DFT results

NiAs-type aluminum arsenide [P63/mmc] / CHGNet 0.3.0 (machine-learned potential) / V/N 18.6 Å^3/atom [measured: AlAs (F-43m): volume 22.67 Å³/atom (diffraction)]
orthorhombic CaMgNH [Imma] / GGA-PBEsol (remark: doubtful: it includes the strain energy of another functional's geometry) / configurational energy (I-4m2 ordering taken as zero) -76.11 meV per atom
Mo2ZrSe6, ultrathin sheet / GGA-PBEsol (remark: doubtful) / work function φ 5.10 eV
CsCl-type YZn / SevenNet-l3i5 (machine-learned potential) / V/N 23.0 Å^3/atom [measured: volume 22.90 Å³/atom (diffraction)]
tetragonal GaAl2SbAs2 [I-4m2], at p = 2 GPa / HSE06@PBE / computed energy gap 1.67 eV
orthorhombic Fe4Co3Pt [Cmmm] / GGA-PBE / net spin moment 2.13 μB per atom
rhombohedral Mn2Co4GaSi [R-3m] / GGA-PBEsol / ΔHf -0.37 eV per atom
beta-tin Ge [I41/amd] / GFN1-xTB (tight binding) / V/N 19.2 Å^3/atom [measured: Ge (Fd-3m): volume 22.63 Å³/atom (298 K, diffraction)]
NbZr3O8 [P-4m2] / PET-OMAD-S (machine-learned potential) / V/N 10.9 Å^3/atom
Mo2SSe2Te [P21/m], -1.2% biaxial strain in the (001) plane / PBE+D3(BJ) / orientationally averaged effective hole mass (harmonic average) 1.338 m0 / strain energy Es 3.916 meV per atom / average in-plane normal stress (+ tensile, − compressive) -2.461 GPa
monoclinic Hf2Ti3Mo3N8 [Pm], at p = 15 GPa / GGA-PBE / V/N 10.0 Å^3/atom
rhombohedral Ru3WO8 [R-3], +1.6% equibiaxial strain in (0001) / GGA-PBE / average DOS within approximately ±0.4 eV of the Fermi level 0.652 states/eV per atom
trigonal HfNbCN [P3m1] / SevenNet-l3i5 (machine-learned potential) / ΔHf -1.11 eV per atom
cubic V4Ir7Si6 [Im-3m] / GGA-PBE / net spin moment 0.31 μB per atom
cubic barium zirconate, -0.8% axial strain in the [111] direction / LDA / wavenumber of the lowest-lying optical phonon at the Brillouin zone centre (negative if imaginary) 103.7 cm^-1 / average electronic part of the relative permittivity 4.931 [measured: unstrained BaZrO3 (Pm-3m): electronic permittivity 4]
cubic La2FeAlO6 [Fm-3m] / PET-OMat-S (machine-learned potential) (remark: not the ground state) / wavenumber of the lowest-lying optical phonon at the Brillouin zone centre (negative if imaginary) -158.6 cm^-1
BiFePbO5 [C2/m] / PBE+U / V/N 14.9 Å^3/atom
rhombohedral ordered Si0.5Sn0.5 [R3m], -2% equibiaxial strain in (0001) / GGA-PBE / orientationally averaged effective hole mass (harmonic average) 0.095 m0 / strain energy Es 9.733 meV per atom / average in-plane normal stress (+ tensile, − compressive) -2.850 GPa
tetragonal PbCdGeS4 [I-4], +2.4% equibiaxial strain in (001) / GGA-PBE / computed smallest direct gap 2.309 eV
alpha-gallium oxide / GGA-PBEsol / V/N 9.7 Å^3/atom [measured: Ga2O3 (C2/m): volume 10.44 Å³/atom (273 K, diffraction)]
zinc-blende copper(I) chloride, initially cubic ZB / GFN1-xTB (tight binding) / Hill shear modulus 12.66 GPa / Hill-averaged Young's modulus 35.47 GPa / energy difference ΔE with respect to the wurtzite phase -5.03 meV per atom / Hill-averaged Poisson ratio 0.401 / longitudinal wave speed cL in a polycrystal 4.412 km/s [measured: shear modulus 8.9 GPa, Young's modulus 24.8 GPa, Poisson's ratio 0.396 (zincblende, Hill average from single-crystal stiffnesses, ultrasonic pulse), longitudinal speed of sound 3.512 km/s (zincblende, Hill average from single-crystal stiffnesses, ultrasonic pulse)]
wurtzite gallium arsenide [P63mc], lattice fixed to that of AlAs / HSE / computed smallest direct gap 1.077 eV [measured: unstrained GaAs (sphalerite, F-43m): band gap 1.43 eV (at Γ)]
tetragonal PbZnSSe [P4/mmm], at p = 2 GPa / GGA-PBEsol / V/N 21.7 Å^3/atom
2H delafossite copper aluminum oxide, -1.2% equibiaxial strain in (0001) / GW (G0W0 from PBE) / computed energy gap 3.00 eV